Calculated properties

[DFT (PBEsol)] Sr₂Sb₂BiP in Imma, orthorhombic: volume = 31.6 A^3/atom
[r2SCAN+D3(BJ)] WMoS2Se2 in Cm, sheet, 5 layers: calculated energy gap = 1.03 eV; vs experiment: WMoS2Se2 (alloy, P63/mmc): optical gap 1.74 eV (nanostructure, UV-Vis absorbance)
[vdW-DF-C09] gallium aluminum antimonide (Ga₃AlSb₄) in R3m, rhombohedral, point defect Zn(Al), 1 in every 4 substituted: calculated occupied-unoccupied gap = 0.000 eV
[DFT-LDA] GeSi₃ in C2/m, monoclinic: volume = 20.4 A^3/atom
[DFT (PBEsol)] fluorite-type NiSi₂, point defect Ge(Si), 1 in every 16 substituted (remark: doubtful: it includes the strain energy of another functional's geometry): substitution energy = 0.49 eV
[DFT-LDA] In5As4Sb in R3m, (11-20) surface, 6.6 Å film: ionisation energy = 4.96 eV
[r2SCAN+rVV10] Sc₃Al intermetallic in P6₃/mmc, hexagonal: mean density of states in a window of roughly ±0.2 eV centred on E_F = 1.450 states/eV per atom
[DFT-LDA] rhombohedral MoS₂, 2D sheet, number of layers: 2: calculated minimum vertical band gap = 1.679 eV
[DFT (PBEsol)] C54 TiGe₂ in Fddd, orthorhombic, (0 0 1) face, 13.1 Å thin film: calculated energy gap = 0.00 eV; vs experiment: bulk TiGe2 (Fddd): band gap 0 eV (metallic, no gap)
[EAM (force field)] Ni₅Ag₂ intermetallic in C2/m, monoclinic: volume = 13.2 A^3/atom
[DFT (PBEsol)] InS, sheet: EA = 4.49 eV
[DFT (PBE)] Pt₄SiGe in Cmmm, orthorhombic: transverse acoustic velocity v_T in polycrystalline form = 2.027 km s⁻¹, Debye characteristic temperature from elastic data = 267.1 K
[DFT (PBEsol)] MgZnHfSnO6 in R3: transverse acoustic velocity v_T in polycrystalline form = 3.452 km s⁻¹, Debye characteristic temperature from elastic data = 510.9 K
[DFT (PBEsol)] titanium niobium oxide (TiNbO₄) in Cmmm, orthorhombic (remark: doubtful: it includes the strain energy of another functional's geometry): formation energy = -2.93 eV/atom
[DFT (PBEsol)] CdSe in Fm-3m, (110) surface, 4.0 Å film: ⟨d_NN⟩ = 2.585 Å, height difference between the highest and lowest nuclei in the film = 2.366 Å, shortest interatomic distance d_min = 2.585 Å
[PET-OMat-S (machine-learned potential)] CoAl₇ intermetallic in C2/m, monoclinic, (0 1 0) face, 4.3 Å thin film: surface energy per unit area = 1.12 J m-2
[revPBE] AuCu3-type MgPd₃: mean density of states in a window of roughly ±0.4 eV centred on E_F = 0.846 states/eV per atom
[PET-OMAD-S (machine-learned potential)] tungsten molybdenum silicide (WMoSi₄) in Cmmm, orthorhombic, (0 1 0) face, 3.9 Å thin film: surface energy per unit area = 2.45 J m-2
[DFT (PBEsol)] FeCu intermetallic in P4/mmm, tetragonal: mean density of states in a window of roughly ±0.4 eV centred on E_F = 0.860 states/eV per atom, DOS spin polarization near E_F = -52.46 %, isotropic shear modulus μ (Hill approximation) = 58.97 GPa, Young's modulus E in the Hill approximation = 158.2 GPa, largest on-site spin moment = 2.470 Bohr magnetons, ν (Hill average) = 0.341; vs experiment: Fe0.5Cu0.5 (alloy, Fm-3m): ordered moment 2.35 μB (for Fe, low-temperature saturation magnetization)
[r2SCAN meta-GGA] rock-salt ZrC in Fm-3m, (001) surface, 7.0 Å film: ⟨d_NN⟩ = 2.290 Å, height difference between the highest and lowest nuclei in the film = 4.629 Å, shortest interatomic distance d_min = 2.266 Å
[DFT (PBEsol)] lanthanum iron oxide (La₃FeO₆) in R3, rhombohedral, point defect P(O) (next to 1 Fe and 3 La), 1 in every 18 substituted: ⟨d_NN⟩ (dopant site, 4-fold coordination) = 2.776 Å, relative change in volume per atom = 6.415 %
[DFT (PBE)] IrPtGe2 in Pmn21, (100) surface, 5.5 Å film: work function Φ = 4.74 eV
[r2SCAN meta-GGA] BN in P6̄m2, hexagonal, 2D sheet, 1-layer: calculated energy gap = 5.25 eV; vs experiment: BN (P-6m2): optical gap 5.83 eV (film, 1 layer, UV-vis absorption)
[DFT-LDA] cobalt boride (Co₂B) in I4/mcm, tetragonal: mean density of states in a window of roughly ±0.4 eV centred on E_F = 1.132 states/eV per atom, DOS spin polarization near E_F = -46.41 %, largest on-site spin moment = 0.911 Bohr magnetons; vs experiment: ordered moment 0.8 μB (tetragonal CuAl2-type, for Co)
[DFT (PBE)] PtNi₃Ge₂Si₂ in P4mm, tetragonal, biaxially strained by -1% in the (001) plane: unit-cell parameter a = 3.276 Å, lattice parameter c = 9.869 Å
[DFT (PBE)] KMgBi intermetallic in P4/nmm, tetragonal, (1 0 0) face, 12.2 Å thin film: ionisation energy = 3.52 eV
[PET-OMat-S (machine-learned potential)] WMo₃Ge₄Si₄ in P4mm, tetragonal, neutral point defect V(Ge) (next to 5 Ge, 4 Mo and 1 W), 24-atom simulation cell, with respect to the elemental phases: energy of formation = 1.33 eV
[r2SCAN+rVV10] platinum telluride (PtTe) in R3̄m, rhombohedral: mean density of states in a window of roughly ±0.4 eV centred on E_F = 0.431 states/eV per atom
[DFT (PBEsol)] CdZnAsCl in R3m, rhombohedral: unit-cell parameter a = 4.131 Å, lattice parameter c = 20.68 Å
[DFT-LDA] Ta₂NbAl₉ intermetallic in C2/m, monoclinic, (1 0 0) face, 6.8 Å thin film: ⟨d_NN⟩ = 2.638 Å, height difference between the highest and lowest nuclei in the film = 4.989 Å, shortest interatomic distance d_min = 2.597 Å
[HSE06@PBE] InGa2P3 in Cmc21, (110) surface, 7.7 Å film: EA = 3.44 eV
[DFT (PBE)] zirconium tantalum carbide (ZrTa₅C₆) in P3̄m1, trigonal, neutral point defect V(Ta) (site 1 of 3), supercell size: 36 atoms: mean density of states in a window of roughly ±0.4 eV centred on E_F = 0.272 states/eV per atom